Simulation summary

Compound  Space group  System  Method  Remark  Valence band maximum below the vacuum level [eV]  lab value
PbSb2Te4  R-3m  nanosheet, 1-layer-thick film  r2SCAN+rVV10  -  5.26  -
(11-20) SrCaSTe surface  R3m  6.6 Å thick  PW91  -  3.64  -
(11-20) ordered Hg0.8Zn0.2Te surface  R3m  4.5 Å thick  PBEsol  -  5.09  -
(001) rutile TiO2 surface  P4_2/mnm  7.4 Å thick  PBEsol  -  5.70  ionisation energy 7.36 eV (single crystal, (001) face, photoelectron spectroscopy)
InGaAlAs3  Cm  (010) surface, 4.2 Å film  HSE06@PBE  -  5.72  -
O1-NiO2  P-3m1  nanosheet, layer count 4  PBE+D3(BJ)  -  7.98  -
(110) zircon-type HfSiO4 surface  -  11.6 Å thick  r2SCAN+D3(BJ)-ATM  -  8.23  -
zabuyelite (Li2CO3)  C2/c  (001) facet, 11.5 Å thick  PBE  -  6.04  -
BiSbSeTe2  Pm  nanosheet, 1-layer-thick film  LDA  doubtful  5.86  -
(110) AlSb surface  -  11.0 Å thick  HSE06@PBE  -  5.16  ionisation energy 5.15 eV (single crystal, (110) face, photoelectric threshold)
Al2O3  -  (100) thin film, around 12 angstroms thick, outermost aluminum swapped out for gallium  AM05  -  7.08  -
GaAlSb2  R3m  (11-20) surface, 8.7 Å film  HSE06@PBE  -  4.94  -
MgZnSe2  P3m1  (11-20) surface, 6.1 Å film  HSE06@PBE  -  6.61  -
(11-20) ordered Mg0.5Zn0.5O surface  P3m1  6.5 Å thick  PBEsol  -  5.81  -
(110) chalcopyrite MgSnAs2 surface  -  10.8 Å thick  PBE+D3  -  5.14  -
MnBi2Te4  -  nanosheet  PBEsol+U  -  5.03  -